Calculated properties

formula & space group & system & functional & remark & result & lab value \\
\hline
AuRb$_2$Cl & R$\bar{3}$m, No. 166 & - & GAM & - & bulk modulus 13 GPa & - \\
La$_2$TeS & R$\bar{3}$m, No. 166 & - & DFT (PBEsol) & doubtful & c-axis unscreened plasma energy 1.272 eV; ρλ along the c-axis 120.5 10⁻¹⁶ Ω m² & - \\
SrBaSbF & P4/nmm, No. 129 & - & r2SCAN+D4 & - & formation energy -2.23 eV atom⁻¹ & - \\
Lu$_3$YC$_2$F$_4$ & Cm, No. 8 & - & DFT (r2SCAN) & doubtful: two programs disagree under PBEsol & cell length a 14.90 Å; angle β between the conventional lattice vectors a and c 97.81 degrees & - \\
epsilon-Ti$_2$N & - & - & WC & - & V/N 12.2 Å3/atom & volume = 12.37 Å³/atom (diffraction) \\
Cs2Rb2BeAsP & R3m & - & PET-OMat-S (machine-learned potential) & - & V/N 40.9 Å3/atom & - \\
Al$_3$PAs$_2$ & I$\bar{4}$m2, No. 119 & external pressure of 3 GPa & vdW-DF3-opt1 & - & calculated lowest direct band-gap energy E$_{dir}$ 1.825 eV & - \\
Cu$_2$Zr$_2$GeSiP$_2$ & P$\bar{4}$m2, No. 115 & - & DFT (PBEsol) & - & formation energy -0.80 eV atom⁻¹ & - \\